Computed values

With DFT-HSE06, we obtain for LaPbO2Br (I4mm) a theoretical VBM–CBM gap of 3.93 eV.

Measurements on InSe (P63/mmc) find a band gap of 1.34 eV (as the energy of the lowest free exciton, at 17 K, by optical absorption, on a single crystal). With DFT (LDA), we obtain for β-InSe a theoretical VBM–CBM gap of 0.24 eV.

With DFT-PBEsol, we obtain for orthorhombic Ti-Sn compound Ti3Sn (Pmmn) a theoretical VBM–CBM gap of 0.00 eV.

Calculations on tetragonal Ag2GeHgS4 (I-42m) with r2SCANh yield a theoretical VBM–CBM gap of 1.17 eV.